Computed values

[r²SCAN+rVV10] BaBe2N2 (I4/mcm): cell volume per atom = 13.3 Å^3/atom
[DFT (r2SCAN)] LiSrAs (Pnma): high-frequency dielectric constant ε_∞ (r2SCAN) = 7.64
[DFT (PBE)] Rb2LaIO6 (Fm-3m): theoretical E_g = 2.02 eV
[DFT (r2SCAN)] Tl2Sn3Se4 (Cm): cell volume per atom = 29.3 Å^3/atom
[DFT (PBE)] LaGe2 (P6/mmm): cell volume per atom = 24.4 Å^3/atom
[DFT (r2SCAN)] CsFeO2 (Ima2): cell volume per atom = 18.4 Å^3/atom
[r²SCAN+rVV10] IrPt2Zn5 (Pnma): theoretical E_g = 0.00 eV
[optB86b-vdW] Sn2P2Se6 (R-3): theoretical lowest direct bandgap = 1.07 eV [measured: Sn2P2Se6 (Pc): band gap = 2.0 eV (77 K)]
[hybrid DFT (HSE06)] LiCo3Ge2O8 (C2/c): E_g (HSE06) = 1.53 eV
[r²SCAN+U] NiAl2GeO6 (R3) (remark: the magnetic order is undecided): net magnetic moment μ = 0.20 μB/atom
[vdW-DF3-opt2] Rb3Sn2HO3 (P-3m1): E_f = -1.22 eV per atom
[DFT (r2SCAN)] ReCo3P2 (Pmn21): theoretical E_g = 0.00 eV